Formula, Symmetry, System, Method, Volume [Å³/atom], lab value
Pt2Pd2Ag, C2/m, -, DFT-r2SCAN, 15.4, -
Ga2Cs2As2O, C2/m, -, SevenNet-l3i5 (machine-learned potential), 28.3, -
CuPtPS2, Cmc21, -, DFT-HSE06, 16.5, -
ordered In0.25Al0.75P, Cm, -, PET-OMAD-S (machine-learned potential), 21.6, -
SrAuBi, F-43m, -, MACE-MPA-0 (machine-learned potential), 31.1, SrAuBi (P63/mmc): volume 28.80 Å³/atom (diffraction)
K2CdSnS4, I-4, at 0.5 GPa, DFT-PBEsol, 27.5, -
ordered Si0.25Ge0.75, R3m, -, DFT-HSE06, 22.2, -
ordered CdSe0.5Te0.5, I-42d, -, DFT-r2SCAN, 31.9, -